First-principles data

r2SCANh predicts that Sr3Ta2O8 in R-3m has a calculated minimum direct energy gap of 5.70 eV, a crystal density of 6.14 g/cm^3 and a decomposition energy ΔEd (compound minus competing phases) of 100 meV/atom.
Boltzmann equation in r2SCAN gives half-Heusler YPdSb in F-43m a fraction of the phonon thermal conductivity carried by interband tunneling at room temperature (r2SCAN BTE) of 1.00 %, an anisotropy factor κ_lat(max)/κ_lat(min) at room temperature from the BTE with the r2SCAN meta-GGA of 1.00, a minimum principal component of κph(300 K) from the BTE at the r²SCAN level of 7.14 W/(m·K), a mean phonon Γ/ω at room temperature (r2SCAN BTE) of 0.60 % and a r²SCAN-calculated mean κph at room temperature of 7.14 W/(m·K). In the lab, it shows a thermal conductivity of 2.4 W/(m K) (300 K, lattice part).
HSE gives As2Te2S in R-3m a calculated minimum direct energy gap of 1.09 eV.
r²SCAN predicts that RhCuGa2 in Fm-3m has a ΔHf of -0.33 eV per atom.
HSE06+D3 gives Mg6GeO8 in Fm-3m a calculated minimum direct energy gap of 6.48 eV, a crystal density of 4.04 g/cm^3 and a decomposition energy ΔEd (compound minus competing phases) of 18 meV/atom.
r2SCAN+rVV10 gives Ca3YTi4O12 in Pm (remark: the magnetic order is undecided) a maximum atomic magnetic moment μ_max of 0.17 Bohr magnetons, a magnetisation μ0M of 0.05 T, an absolute spin polarisation at the Fermi level of 49 % and an energy by which FM order is favored over the best competing order of 0.0 meV per magnetic atom.
r²SCAN predicts that the (100) surface of CuAl2-type Ta2Ni in I4/mcm (no spin) has a surface energy per unit area of 3.03 J/m2.
r²SCAN gives Ti6C5 in C2/m an incompressibility of 215 GPa.
r2SCAN+rVV10 gives the (114) facet of scheelite-type CaZnF4 a surface energy per unit area of 0.79 J/m2.
r2SCAN+rVV10 gives ScSbTe in Pnma a crystal density of 6.45 g/cm^3, a decomposition energy ΔEd (compound minus competing phases) of 67 meV/atom and an E_coh of 4.13 eV per atom.
r2SCAN, with independent particles gives CaAg3Ga2 in Cmmm an extinction coefficient κ of the film at a wavelength of 365 nm of 2.56 and a film refractive index at 365 nm of 1.42.
r²SCAN predicts that Ra3Ru2O9 in R-3c has a crystal density of 7.94 g/cm^3, a decomposition energy ΔEd (compound minus competing phases) of -35 meV/atom and an E_coh of 5.02 eV per atom.
r2SCAN+rVV10 gives TlThF5 in P2_1/c a ΔHf of -3.79 eV per atom.
r²SCAN predicts that the (001) facet of AgIn3As2Se2 in P-4m2 has an ionization potential of 5.82 eV.
r²SCAN predicts that HfAg3 in Pmmn has an RMS Fermi velocity vF,rms of 4.83 10⁵ m/s, a plasma frequency ωp along a of 3.68 eV, a plasma frequency along the b axis of 5.05 eV and an unscreened plasma frequency along c of 3.45 eV.
r2SCAN+rVV10 gives LiGaSe2 in I-42d an incompressibility of 42 GPa.